DFT results

* rhombohedral Mg2Cd5S5Se2 [R3m, no. 160]: HISS theoretical bandgap 1.29 eV
* MgZr4N5 [Immm], +3% biaxial strain in the (001) plane: DFT-PBEsol theoretical bandgap 0.00 eV
* rhombohedral ordered Mo0.5W0.5Ir3Ge4 [R3, no. 146], at 12 GPa: DFT-r2SCAN theoretical bandgap 0.00 eV
* orthorhombic Cr2NbVO8 [Pmmm, no. 47], on the lattice of Ti2NbVO8: DFT-HSE06 theoretical bandgap 0.00 eV
* tetragonal NaBaAgHfS4 [P-421m, no. 113]: DFT-HSE06 theoretical bandgap 2.83 eV
* orthorhombic SbNO2Cl6 [Cmmm, no. 65]: rev-vdW-DF2 theoretical bandgap 0.40 eV
* PtGe3SSe3 [Cm]: DFT-r2SCAN (remark: doubtful: it relaxed to a cell whose proportions differ from the given one's by over 8%) theoretical bandgap 0.32 eV
* trigonal SiBi4Te7 [P-3m1, no. 164], -1.5% biaxial strain in the (0001) plane: DFT (LDA) theoretical bandgap 0.56 eV
* SbSeO [I4/mmm], on the lattice of BiSeO: DFT-HSE06 theoretical bandgap 0.49 eV
* tetragonal carbon diselenide [P42/mnm, no. 136], at 2 GPa: rVV10 theoretical bandgap 1.36 eV
* orthorhombic ordered CuZnS0.5Se1.5 [Cmmm, no. 65]: DFT-HSE06 theoretical bandgap 0.00 eV
* trigonal lead metaantimonate [P-31m, no. 162], -1.5% biaxial strain in the (0001) plane: LAK theoretical bandgap 3.11 eV; vs experiment: unstrained PbSb2O6 (P-31m): band gap = 3.54 eV (powder, UV-vis diffuse reflectance)
* Y3Rh2NiIn3 [P-62m]: DFT-r2SCAN theoretical bandgap 0.00 eV
* Sb4MnSe8 [R-3m]: DFT-r2SCAN theoretical bandgap 0.00 eV
* trigonal Na2CdSTe [P3m1, no. 156]: PBEsol+D3 theoretical bandgap 1.51 eV
* tetragonal Co4Ni4N [I4/mmm, no. 139], +3.6% uniaxial strain along [001]: MS1 theoretical bandgap 0.00 eV
* 2H-molybdenum ditelluride, +1.5% shear strain between [11-20] and [0001]: DD-r²SCANH theoretical bandgap 1.13 eV; vs experiment: unstrained MoTe2 (P63/mmc): band gap = 1.0 eV (single crystal, resistivity versus temperature)
* hexagonal TaMoC2 [P-6m2, no. 187]: HSEsol theoretical bandgap 0.00 eV
* triclinic C18H14O2Se2 [P-1, no. 2], +1.5% biaxial strain in the (010) plane: GW (G₀W₀@HSE06) theoretical bandgap 2.34 eV
* Ti8CoIr [P21/m]: DFT-HSE06 theoretical bandgap 0.00 eV
* triclinic ordered Ag2Si0.5Ge0.5S3 [P1, no. 1]: DD-PBE0 theoretical bandgap 1.75 eV
* SrMnSn [P4/nmm], at 1 GPa: DFT-HSE06 theoretical bandgap 0.22 eV
* orthorhombic LiSiNO [Pmmn, no. 59]: DFT-PBEsol theoretical bandgap 4.02 eV
* triclinic C6H18N8O6S2 [P-1, no. 2]: DD-PBE0 theoretical bandgap 5.93 eV
* monoclinic SnGe2S3 [P21/m, no. 11]: TASK theoretical bandgap 0.60 eV
* monoclinic C5FeS5 [C2/c, no. 15]: DFT-HSE06 theoretical bandgap 2.77 eV
* tetragonal AgCuHgSnTe4 [I-4, no. 82], +3% uniaxial strain along [100], other dimensions held: DFT-HSE06 theoretical bandgap 0.16 eV
* rhombohedral Mg3CrO6 [R3, no. 146], on the lattice of Mg3MoO6: optB88-vdW theoretical bandgap 0.90 eV
* rhombohedral W2CoNiSi2 [R-3m, no. 166]: MS-PBEl theoretical bandgap 0.00 eV
* rhombohedral CsRb4CuSb2 [R-3m, no. 166], +2.25% shear strain between [0001] and [1-100]: DFT-PBEsol theoretical bandgap 0.80 eV
* CaAu2GeS2Se2 [C2], +1.2% biaxial strain in the (100) plane: vdW-DF-cx theoretical bandgap 1.12 eV
* Rb2O8IBr [I-4m2]: DFT-r2SCAN theoretical bandgap 3.18 eV